Simulation summary

## YCs2BiSeS3 (space group Pm)
r2SCAN+rVV10 results
volume: 30 A^3/atom

## tetragonal SrGaBS4 (space group P4/nbm, tetragonal)
r2SCAN0 results
volume: 23 A^3/atom

## orthorhombic strontium palladium arsenide Sr3PdAs4 (space group Immm, orthorhombic), (001) biaxial strain, ε = +2.4%
rev-vdW-DF2 results
volume: 28 A^3/atom

## WN (space group Pm-3m), +1% biaxial strain in the (001) plane
LAK results
volume: 12 A^3/atom
expt.: unstrained WN (P-6m2): volume 10.23 Å³/atom (diffraction)